tetragonal magnesium niobate (P42/mnm, #136) was studied in r2SCAN meta-GGA, where its atomic volume equals 11 Å³ per atom. In the lab, MgNb2O6 (Pbcn) shows a volume of 11.31 Å³/atom (diffraction). ferroelectric lithium tantalate (R3c, #161) was studied in r2SCAN meta-GGA, where its crystal density equals 7.46 g/cm^3 and its cohesive energy (E_coh) equals 6.53 eV per atom. When LiTaO3 (R3c) is measured, the density is 7.43 g/cm³. monoclinic Ba2ZnO3 (C2/c, #15) was studied in r2SCAN meta-GGA, where its surface oxygen vacancy formation energy equals 4.22 eV. Within r2SCAN meta-GGA, the (3-2-12) surface of Ti4Rh3 (R-3) is found to have an E_surf of 1.9 J m-2. Within r2SCAN meta-GGA, monoclinic Sc8C2N3 (C2/m, #12) is found to have an atomic volume of 15 Å³ per atom. A neutral Se vacancy in Cu2ZnSiSe4 (Pmn21) (Se-rich) was studied in r2SCAN meta-GGA, where its formation enthalpy equals 2.7 eV. Within HSE06+D3, tetragonal AgCuZnSiTe4 (I-4, #82) is found to have a total magnetic moment per atom of 0.0 μB per atom. tetragonal Hf3Pd12Cd (P4/mmm, #123) was studied in r2SCAN meta-GGA, where its formation energy equals -0.8 eV per atom.